AgCuAl (No. 156) | PBEsol | cell volume per atom 15 Å³ per atom
Y$_3$Sc$_3$FeSb$_2$ (No. 38), +2% uniaxial strain along [010] | PET-OMat-S (machine-learned potential) | strain energy 1.725 meV/atom | applied uniaxial stress (σ > 0 for tension) 1.169 GPa
InAuSb2 (P3m1) | PET-OMat-S (machine-learned potential) | ΔE$_f$ 0.0 eV atom⁻¹
Si5Ge3Sn2 (R3m), -0.75% biaxial strain in the (0001) plane | PBE | cell volume per atom 24 Å³ per atom
orthorhombic GeS, +3% biaxial strain in the (100) plane | rSCAN | CBM effective mass 0.31 mₑ
Ba$_2$ZrTiO$_6$ (No. 25), at 2 GPa | PBEsol | a-axis lattice constant 4.087 Å | length of lattice vector b 8.081 Å | c-axis lattice parameter 4.138 Å | crystal density 6.193 g/cm³ | mean nearest-neighbour distance 2.134 Å | shortest Ti–neighbor distance in the first coordination shell 1.829 Å
ordered Sn$_{0.5}$Ge$_{0.5}$O (No. 8) | vdW-DF-cx | ΔE$_f$ -1.3 eV atom⁻¹
Al$_3$As$_2$Sb (No. 156) | PET-OMat-S (machine-learned potential) | ΔE$_f$ -0.3 eV atom⁻¹
ZnGa2S4, sheet | PBE | average in-plane Young's modulus of the sheet 110.4 N/m
cinnabar HgTe (P3121), at 1 GPa | MACE-MPA-0 (machine-learned potential) | cell volume per atom 32 Å³ per atom [expt.: HgTe (F-43m) at ambient pressure: volume = 33.85 Å³/atom (diffraction)]
ordered Si$_{0.625}$Ge$_{0.375}$ (No. 215), at 2 GPa | r²SCAN | a-axis lattice constant 5.479 Å | crystal density 3.617 g/cm³ | mean nearest-neighbour distance 2.361 Å
Cu$_3$TeS$_3$Cl (No. 160), +0.5% biaxial strain in the (11-20) plane | SevenNet-0 (machine-learned potential) | strain energy 0.154 meV/atom | ⟨σ$_∥$⟩ (tension positive) 0.279 GPa
Mn2AsCl (Cm), on the lattice of Mn2PCl | PBEsol | density of states N(E) averaged over approximately E$_F$ ± 0.4 eV 0.729 states/eV per atom | largest atomic spin magnetic moment 3.018 Bohr magnetons
Hf$_2$ZrNb$_2$N$_5$ (No. 160) | BLYP | density of states N(E) averaged over approximately E$_F$ ± 0.2 eV 0.338 states/eV per atom
Ta$_2$W$_3$MoN$_6$ (No. 156) | PET-OMat-S (machine-learned potential) | ΔE$_f$ -0.3 eV atom⁻¹
HfCrNO (No. 160) | rSCAN | magnetic moment per atom 0.3 μ_B/atom